CuAlBr4 in I-4, no. 82, fixed CuGaBr4 cell
functional: HSE06
computed energy band gap: 4.17 eV
experimental value: unstrained CuAlBr4 (P-42c): optical gap 4.39 eV (powder, diffuse reflectance onset)

KNi2Te2 in I4/mmm, no. 139
functional: r2SCAN
computed energy band gap: 0.00 eV